First-principles data

lithium hydroxide [No. 164], (0001)-oriented surface | r²SCAN+rVV10 | specific surface energy: 0.13 J/m²
LAU-type SiO2 at 220 K and 3 bar | PBE-D3(BJ) | framework energy relative to the quartz phase: 11.5 kJ/mol per T
AcAlSi [No. 12], (112)-oriented surface | DFT-r2SCAN | specific surface energy: 0.90 J/m²
CsCaHfF7 [Imma] | DFT-r2SCAN | net magnetic moment μ: 0.00 μ_B/atom
ThRhSn [No. 189] | DFT-r2SCAN | ΔE_f: -0.98 eV atom⁻¹
B1 cadmium selenide | DFT-PBE | density: 6.73 g/cm³ | energy relative to the most stable decomposition products: 147 meV/atom | E_coh per atom: 2.17 eV atom⁻¹ | density of states at the Fermi level: 0.23 per eV per atom; vs observed: CdSe (P63mc): cohesive energy = 484 kJ/mol, or 2.51 eV per atom (heats of formation); CdSe (wurtzite, P63mc): density = 5.6738 g/cm³ (298 K, X-ray density)
Ba2CuO2I [No. 166], (0001)-oriented surface | r²SCAN+rVV10 | specific surface energy: 0.52 J/m²
Be4B [P4/nmm] | DFT-r2SCAN | net magnetic moment μ: 0.00 μ_B/atom
KBaScGe2O7 [No. 2] | DFT-r2SCAN | density: 4.46 g/cm³ | energy relative to the most stable decomposition products: -16 meV/atom | E_coh per atom: 5.47 eV atom⁻¹
AlSbO4 [I41md] | DFT-r2SCAN | atomic volume: 10.2 Å³ per atom
α-lithium gallate [No. 166] | DD-r²SCANH with spin-orbit coupling | DD-r2SCANH minimum direct gap minus fundamental gap: 0.20 eV
Ni2PdSb3Te [No. 156], (0001)-oriented surface | learned potential, on a structure that it relaxed and DFT didn't | ΔE_ads of C* (MLFF energy, MLFF-optimised geometry): 4.28 eV | energy of adsorption of CH3 from a machine-learning force field (MLFF) at the MLFF-relaxed geometry: 0.62 eV | ΔE_ads(C) − ΔE_ads(CH3) (MLIP energies, MLIP-relaxed geometry): 3.67 eV
CaGa4 [No. 12] | DFT-r2SCAN | ΔE_f: -0.42 eV atom⁻¹
CaMn2O5 [No. 12] | r²SCAN+U | site magnetic moment (max.): 2.48 μ_B | volume magnetization μ_0M: 0.00 T | lowest energy among non-FM spin configurations, referenced to FM: -52 meV per magnetic atom
GaP, doped with 10^16.8 cm⁻³ Zn, grown at 850 °C with anion share 0.25 and 10^−2 bar of hydrogen, annealed at 500 °C | VASP (PBEsol with hybrid band edges) (remark: an upper limit) | log₁₀ of the charge carried by compensating defects in e per cm³: 12
CeRu2OsB2 [No. 65], (010)-oriented surface | r²SCAN+rVV10 | specific surface energy: 2.76 J/m²
RbSrPd4 [No. 216] | DFT (LDA) | atomic volume: 19.1 Å³ per atom
aluminum-doped 4H-SiC with a doping concentration of 10^17.2 cm⁻³, annealed at 1200 °C after growth at 2000 °C, an anion share of 0.5 and a hydrogen pressure of 10^−1 bar | VASP (PBEsol with hybrid band edges) (remark: hydrogen from H2 or its compound with the anion, whichever gives it the lower chemical potential) | log₁₀ of the free-hole density n_h in cm⁻³: 15.31 | log₁₀ of the charge carried by compensating defects in e per cm³: 14.88 | log₁₀(solubility/cm⁻³): 20.01 | supersaturation Δμ: -1.85 eV
Tb2ThAl6 [P6/mmm] | DFT-r2SCAN | ΔE_f: -0.53 eV atom⁻¹
HfO2: polar orthorhombic HfO2 with 1 La and 1 Zr added, and 2 Hf and 1 O removed, in charge state −2, structure 9c6bd9 | DFT-r2SCAN | relative energy (starting structure = 0): -0.50 eV
double perovskite cesium sodium yttrium chloride | r²SCAN+rVV10 | ΔE_f: -2.54 eV atom⁻¹; vs observed: formation enthalpy = -2400 kJ/mol, or -2.5 eV/atom (ideal cryolite (elpasolite), cubic, single crystal, 298 K, solution calorimetry with thermochemical cycle)
ordered ZnTe0.2Se0.8 [No. 160] | DFT-HSE06 | theoretical electronic band gap: 1.49 eV
Ir4Cd2B3 [No. 164] | r²SCAN+rVV10 | ΔE_f: -0.06 eV atom⁻¹
Pt2PbSn [P-6m2] | DFT-r2SCAN | atomic volume: 21.2 Å³ per atom